DFT results

We ran r2SCAN meta-GGA on Ag1 F6 K1 Pt1 (P312, trigonal) and found that its ρ is 4.819 g/cm3, its mean nearest-neighbour distance is 2.087 Å, its cell length a is 6.010 Å, its c-axis lattice parameter is 5.025 Å and its average nearest-neighbor distance at the 6-coordinate K site is 2.652 Å. When Na1 Se2 Yb1 (P6$_{3}$/mmc, hexagonal) is calculated with HSE06+BSE, the n$_{BSE}$(589 nm) is 2.719. When As1 Mg2 N3 (Cmc2$_{1}$, orthorhombic) (+1.12% shear deformation between [100] and [001]) is calculated with HLE17, the calculated min. direct gap is 3.370 eV. We ran HSE06 hybrid DFT on Ir1 Mo1 Rh1 Ta1 (Pmmm, orthorhombic) (remark: without LO-TO splitting) and found that its highest-frequency Γ mode without LO–TO splitting is 222 cm-1. We ran r2SCAN+D3(BJ)-ATM on Al1 Cu1 Pt2 (P4/mmm, tetragonal) and found that its enthalpy of formation is -0.75 eV atom⁻¹. When Li2CdGeS4 (I-42m) is calculated with DFT (PBEsol), the enthalpy of formation is -0.86 eV atom⁻¹. When Bi6 S2 Te7 (C2/m, monoclinic) ((100) plane strained biaxially by -4.5%) is calculated with rev-vdW-DF2, the atomic volume is 33.6 Å3/atom. We ran HSE06 hybrid DFT on Gd2Si2O7 (C2/m) and found that its atomic volume is 13.5 Å3/atom. In the lab, Gd2Si2O7 (P-1) shows a volume of 12.29 Å³/atom (diffraction). When As2 Sc3 Se1 (P6$_{3}$/mmc, hexagonal) (uniaxial strain ∥ [0001]: -3%) is calculated with r2SCAN meta-GGA, the mean transverse strain ε$_{trans}$ is 0.827 %. We ran vdW-DF3-opt2 on N1 Ni3 (P6$_{3}$22, hexagonal) and found that its DOS near E$_{F}$ (about ±0.2 eV) is 0.606 states/eV per atom. We ran vdW-DF on C1 Ga1 Ti3 (Pm$\bar{3}$m, cubic) ((001) plane strained biaxially by -3%) and found that its DOS near E$_{F}$ (about ±0.2 eV) is 0.709 states/eV per atom, its total energy per atom referenced to zero strain is 29.44 meV atom⁻¹ and its mean biaxial stress (tension positive) is -11.13 GPa. We ran DFT-LDA on Au5Sn (R32) (+4.5% shear strain between [0001] and [1-100]) and found that its DOS near E$_{F}$ (about ±0.2 eV) is 0.290 states/eV per atom. When Si6 Sn5 (C2/c, monoclinic) is calculated with HSE06 hybrid DFT (remark: doubtful: it includes the strain energy of another functional's geometry), the enthalpy of formation is 0.45 eV atom⁻¹. When Fe1 Pd3 Ti4 (P4/mmm, tetragonal) is calculated with SevenNet-0 (machine-learned potential) (remark: without LO-TO splitting), the highest-frequency Γ mode without LO–TO splitting is 255 cm-1. We ran SevenNet-0 (machine-learned potential) on BaLaAlO4 (Imma) (remark: without LO-TO splitting) and found that its highest-frequency Γ mode without LO–TO splitting is 560 cm-1. When In3 La1 O12 Y4 (P$\bar{1}$, triclinic) is calculated with GW (G0W0@r2SCAN), the calculated min. direct gap is 4.686 eV. We ran r2SCAN meta-GGA on Ga3 Sn1 Sr2 Zn4 (P$\bar{4}$m2, tetragonal) ((110) plane strained biaxially by +2.4%) and found that its atomic volume is 21.8 Å3/atom. When Cu1 Np1 O1 Sb1 (P4/nmm, tetragonal) (+1.8% shear deformation between [110] and [001]) is calculated with WC, the magnetic moment per atom is 0.82 μB/atom. We ran r2SCAN meta-GGA on Al1 As1 Se1 Zn1 (R3m, rhombohedral) and found that its average electron effective mass is 0.14 m_0. We ran HSE06 hybrid DFT on Al1 As2 Ga1 Pt10 (I4/mmm, tetragonal) (keeping the Ni$_{10}$AlGaAs$_{2}$ lattice) and found that its calculated E$_{gap}$ is 0.00 eV. We ran r2SCAN meta-GGA on Ba5 Cd8 La2 Sr1 (I4/mmm, tetragonal) and found that its DOS near E$_{F}$ (about ±0.4 eV) is 0.828 states/eV per atom. We ran r2SCAN+D3(BJ) on Bi1 Cu1 O2 (Pma2, orthorhombic) and found that its calculated E$_{gap}$ is 1.11 eV. When C6H4Br2O2Se (Pc) (at 1.5 GPa) is calculated with rVV10, the calculated E$_{gap}$ is 2.48 eV. When Fe1 Ga5 Os4 (P4/mmm, tetragonal) is calculated with DFT (PBEsol), the magnetic moment per atom is 0.10 μB/atom.